DFT results

copper (Fd-3m) | EAM (force field) | atomic volume: 12.3 Å^3/atom [experiment: Cu (Fm-3m): volume 11.81 Å³/atom (diffraction)]
PbSeTeZn (R3m), at 2 GPa | DFT (PBEsol) | atomic volume: 24.4 Å^3/atom
As4CrNa8 (Fd-3m) | DFT (PBE) | atomic volume: 25.1 Å^3/atom
gamma-germanium(IV) nitride (Fd-3m) | TPSS | atomic volume: 10.3 Å^3/atom
GeHgSe2 (Pmn21), +2.4% equibiaxial strain in (001) | DFT (PBE) (remark: doubtful: it relaxed to a cell whose proportions differ from the given one's by over 8%) | atomic volume: 27.4 Å^3/atom
In4Ga4Se6TeS (Amm2) | DFT (PBE) | atomic volume: 27.1 Å^3/atom
ordered Sn0.2Si0.8C (R3m), -1.5% [11-20] uniaxial strain | DFT (PBEsol) | atomic volume: 11.3 Å^3/atom
Mg3S2Se (P3m1) | PET-MAD-S 1.6 (machine-learned potential) | atomic volume: 23.9 Å^3/atom
Ge7Si4Sn (Cm), -2.25% equibiaxial strain in (010) | GFN1-xTB (tight binding) | atomic volume: 23.5 Å^3/atom
BGa2InN4 (P3m1) | DFT (PBE) | atomic volume: 11.3 Å^3/atom
tungstic oxide (P4/ncc), at 8 GPa | DFT (PBEsol) | atomic volume: 12.4 Å^3/atom [experiment: WO3 (P4/ncc) at ambient pressure: volume 13.74 Å³/atom (diffraction)]
ordered WS1.5Se0.5 (P-3m1), +1.2% equibiaxial strain in (0001) | GFN1-xTB (tight binding) | atomic volume: 17.8 Å^3/atom
Ca2TiTaO6 (P4/mmm), at 12 GPa | SevenNet-0 (machine-learned potential) | atomic volume: 11.8 Å^3/atom
Ruddlesden-Popper O4Sr2Zr (I4/mmm) | DFT (PBE) | atomic volume: 15.7 Å^3/atom
ordered Ga0.5Al0.5N (P3m1), +1.5% equibiaxial strain in (0001) | DFT (PBE) | atomic volume: 11.5 Å^3/atom
La4MgOS6 (P63mc) | DFT (PBE) | atomic volume: 22.5 Å^3/atom
NSZr2 (P4/mmm) | DFT (PBE) | atomic volume: 15.0 Å^3/atom
CHf2N2Ta (Pm) | PET-MAD-S 1.6 (machine-learned potential) | atomic volume: 11.5 Å^3/atom
Hf2N4NbTi (R3m), -1% equibiaxial strain in (0001) | DFT (PBEsol) | atomic volume: 10.5 Å^3/atom
barium titanium oxide (P63/mmc) | DFT (PBE) | atomic volume: 15.1 Å^3/atom [experiment: BaTiO3 (R3m): volume 12.84 Å³/atom (diffraction)]
ordered Si0.5Sn0.5 (Cm), +1.5% equibiaxial strain in (001) | PET-OMAD-S (machine-learned potential) | atomic volume: 26.9 Å^3/atom
rock-salt silver(I) chloride (Fm-3m), +1.5% [001] uniaxial strain | GFN1-xTB (tight binding) | atomic volume: 21.9 Å^3/atom [experiment: unstrained AgCl (Fm-3m): volume 21.33 Å³/atom (diffraction)]
AsAuBr6Cs2 (Fm-3m) | PET-MAD-S 1.6 (machine-learned potential) | atomic volume: 32.6 Å^3/atom
zinc(II) selenide | Stillinger-Weber (force field) | atomic volume: 22.8 Å^3/atom [experiment: volume 22.55 Å³/atom (diffraction)]
CaHfO2S (P4/mmm) | SevenNet-l3i5 (machine-learned potential) | atomic volume: 17.2 Å^3/atom
α-LiAlO2 (R-3m), +0.5% biaxial strain in the (11-20) plane | DFT-LDA | atomic volume: 7.8 Å^3/atom [experiment: unstrained LiAlO2 (P41212): volume 10.52 Å³/atom (diffraction)]
Si4CGe3 (Amm2), +3% uniaxial strain along [100] | DFT (PBEsol) | atomic volume: 18.5 Å^3/atom
InGa2P3 (I-4m2), -1.2% uniaxial strain along [100] | MACE-MPA-0 (machine-learned potential) | atomic volume: 22.7 Å^3/atom
AsCd2I (P-6m2) | DFT (PBEsol) | atomic volume: 26.1 Å^3/atom
ordered SnSe1.25S0.75 (Cm), Cm ordering, 58% unlike pairs | PBE+D3(BJ) | atomic volume: 24.4 Å^3/atom
rhombohedral aluminium carbide, +3% equibiaxial strain in (11-20) | DFT (PBE) | atomic volume: 12.1 Å^3/atom [experiment: unstrained Al4C3 (R-3m): volume 11.42 Å³/atom (diffraction)]
GaInN2 (P-4m2) | DFT (PBEsol) | atomic volume: 13.3 Å^3/atom